{"formula": "Ti3Se4", "sg": "P63/m", "experiment": "Ti3Se4 (C2/m): band gap = 0 eV (metallic, no gap)", "xc": "r2SCAN", "calculated band gap [eV]": 0.00}
{"formula": "K8Os3Nb5O24", "sg": "Pm-3m", "xc": "r2SCAN", "calculated band gap [eV]": 0.00}